First-principles data

## BaSi2-type barium digermanide, substitutional La on the Ba site (La_Ba) (9-fold site), 1-in-16 replacement
HSE06 results
calculated largest spacing between adjacent energy levels near the Fermi level: 0.763 eV
calculated HOMO-LUMO energy gap ΔE_HL: 0.000 eV
experimental value: undoped BaGe2 (orthorhombic, Pnma): band gap = 1.0 eV

## (11-20) Fe2LaSi surface in R-3m, #166, 8.1 Å thick film
PBEsol results
calculated band gap E_g: 0.00 eV

## In4ZnCa, film, in (110) orientation,, thickness: approx. 13 Å, indexing: ordered cell, substitution: Li for outermost Ca
LDA results
work function: 3.95 eV

## SnTi3C in Cmcm, #63, neutral Sn-on-C antisite (Sn_C), 30-site supercell
r2SCAN+SOC results
remark: doubtful: the average over energy may be far from the value at the Fermi level itself, and can even change the other way
D(E) averaged from about 0.4 eV below to about 0.4 eV above E_F: 0.645 states/eV per atom

## (10-10) Ag3Rh2Mg4 surface in P-3m1, #164, 15.4 Å thick film
PBEsol results
D(E) averaged from about 0.2 eV below to about 0.2 eV above E_F: 0.385 states/eV per atom

## Ta3GeN in Cmcm, #63, neutral Ta-site vacancy (V_Ta) (17-fold site), 30-site supercell
HSE06 results
D(E) averaged from about 0.4 eV below to about 0.4 eV above E_F: 0.358 states/eV per atom

## Sc3Ru3BP2 in P-62m, (10-10) surface, 22.6 Å film
SevenNet-0 (machine-learned potential) results
surface energy: 1.63 J/m^2

## MnFe2Co2 in P-1
MACE-MPA-0 (machine-learned potential) results
elastic-constant Debye temperature T_D: 429.7 K

## (100) TiK2F5 surface in Immm, #71, 4.0 Å thick film
HSE06 results
maximum local spin moment: 0.738 Bohr magnetons

## (100) SnTa8 surface in I4/mmm, #139, 19.6 Å thick film
r²SCAN results
work function: 4.05 eV

## MgBeGe2P4 in C2
LDA results
mixing energy relative to MgGeP2 and BeGeP2 in the I-42d structure: 44.92 meV atom⁻¹

## (110) AlTi2HfN surface in Cmcm, #63, 11.9 Å thick film
PBEsol results
surface energy: 2.54 J/m^2

## delta-gallium selenide in P63mc, #186
HSE06+D3(BJ) results
calculated largest spacing between adjacent energy levels near the Fermi level: 1.732 eV
calculated HOMO-LUMO energy gap ΔE_HL: 1.732 eV
experimental value: GaSe (P63mc): band gap = 2.3 eV (film, 3 layers, 77 K, scanning tunnelling spectroscopy)

## GaAlSe3, sheet
rev-vdW-DF2 results
E_vac − E_CBM: 4.54 eV

## Hf4ZnGaN2 in P-6m2, Cd substituting for Zn, 1 in 4
HSE06 results
ΔE_sub: 0.24 eV

## SnMnCa2Se4 in P2/m, #10
LDA results
maximum local spin moment: 4.744 Bohr magnetons

## Ga2Te5 in I4/m, Ag substituting for Te (4-fold site), 1 in 20
r²SCAN results
calculated largest spacing between adjacent energy levels near the Fermi level: 0.773 eV
calculated HOMO-LUMO energy gap ΔE_HL: 0.000 eV
experimental value: Ga2Te5 (I4/m): smallest direct gap = 1.36 eV (film, optical absorption corrected for scattering)

## tetragonal copper cadmium germanium selenide, substitutional Cr on the Cd site (Cr_Cd), 1-in-4 replacement
Hartree-Fock results
total spin magnetic moment of the cell: 4 Bohr magnetons
maximum local spin moment: 3.759 Bohr magnetons

## Bi2Ba2Se5 in P-3m1, #164, substitutional As on the Se site (As_Se) (next to 3 Bi), 1-in-20 replacement
DD-RSH-CAM results
remark: doubtful
calculated largest spacing between adjacent energy levels near the Fermi level: 0.539 eV

## Ga2PtZr in Pnma, #62, neutral Pt-site vacancy (V_Pt), 32-site supercell
HSE06 results
D(E) averaged from about 0.4 eV below to about 0.4 eV above E_F: 0.233 states/eV per atom

## Sn2Ir2Ba in Cmme, #67, substitutional Ni on the Ir site (Ni_Ir) (4-fold site), 1-in-12 replacement
HSE06 results
D(E) averaged from about 0.4 eV below to about 0.4 eV above E_F: 0.454 states/eV per atom

## (101) SnGe2 surface in I41/amd, #141, 8.2 Å slab, dangling bonds saturated with H
LDA results
IP: 4.51 eV

## MoP2 in Cmc21, Ru substituting for Mo, 1 in 12
PET-OMAD-S (machine-learned potential) results
ΔE_sub: 0.85 eV

## CuLaBaS2Se in Cmcm, #63
HSE06 results
calculated largest spacing between adjacent energy levels near the Fermi level: 2.321 eV
calculated HOMO-LUMO energy gap ΔE_HL: 2.321 eV

## (10-10) Ga6Ni2Co surface in P-3m1, #164, 10.4 Å thick film
PBEsol results
D(E) averaged from about 0.2 eV below to about 0.2 eV above E_F: 0.552 states/eV per atom

## Sc6PtCu5 in Cmmm
HSE06 results
D(E) averaged from about 0.4 eV below to about 0.4 eV above E_F: 0.527 states/eV per atom

## CoFe7 in I4/mmm, #139
MEAM (force field) results
volume: 11.7 Å³ per atom

## (001) GaBaLiP2 surface in C2/m, #12, 8.3 Å thick film
PBEsol results
IP: 3.21 eV

## ZnMgSe2 in P-6m2, #187
PBEsol results
volume: 23.2 Å³ per atom

## (010) Sn2Ag4Ba3 surface in C2/m, #12, 7.2 Å thick film
HISS results
calculated band gap E_g: 0.00 eV

## HfSnS2Te2 in P-3m1, neutral S vacancy, 24-atom cell, from the pure elements
r²SCAN results
remark: doubtful: it includes the strain energy of another functional's geometry
ΔE_f: 1.82 eV

## Mo5S3Se7 in Cm
MS0 results
remark: doubtful
electron band mass: 0.63 m0